TiTaGe2Si2 (C2), point defect In_Si (10-fold site), 8.33% In | r2SCAN meta-GGA | lattice parameter along the a axis: 4.938 Å | cell length b: 8.537 Å | unit-cell edge length c: 5.017 Å | ⟨d_NN⟩ (dopant site, 10-fold coordination): 2.819 Å | relative change in volume per atom: 1.811 %
ScCu2 (I4/mmm), Li substituting for Cu, 1 in 18 | GGA-PBE | lattice parameter along the a axis: 3.311 Å | unit-cell edge length c: 8.442 Å | ⟨d_NN⟩ (dopant site, 10-fold coordination): 2.765 Å | relative change in volume per atom: 0.693 %
hafnium aluminum germanide Hf8Al3Ge (P422) | GGA-PBEsol | lattice parameter along the a axis: 6.685 Å | unit-cell edge length c: 5.227 Å
GaAl2P3 (Imm2) | GGA-PBEsol | lattice parameter along the a axis: 3.862 Å | cell length b: 11.59 Å | unit-cell edge length c: 5.459 Å | ρ_calc: 2.946 g/cm^3 | mean nearest-neighbour distance: 2.362 Å | shortest nearest-neighbor distance: 2.360 Å
hafnium nickel silicide Hf3Ni2Si3 (Cmcm) | DFT-LDA | lattice parameter along the a axis: 3.777 Å | cell length b: 9.665 Å | unit-cell edge length c: 12.71 Å; vs measured: a = 3.831, b = 9.862, c = 13.003 Å (diffraction, on the paper's own axes)
indium aluminum gallium antimonide In2AlGaSb4 (I-42m), point defect Mg_Ga, 1 in 4 | GGA-PBEsol | lattice parameter along the a axis: 6.331 Å | unit-cell edge length c: 12.75 Å | ⟨d_NN⟩ (dopant site, 4-fold coordination): 2.765 Å | relative change in volume per atom: 0.853 %
MoN (molybdenum mononitride) (P6_3/mmc) | GGA-PBEsol | lattice parameter along the a axis: 2.830 Å | unit-cell edge length c: 11.29 Å
indium gallium aluminum arsenide InGaAlAs3 (P3m1), point defect Pb_In, 1 in 4 | r2SCAN meta-GGA | lattice parameter along the a axis: 4.134 Å | unit-cell edge length c: 10.19 Å | ⟨d_NN⟩ (dopant site, 4-fold coordination): 2.733 Å | relative change in volume per atom: 2.052 %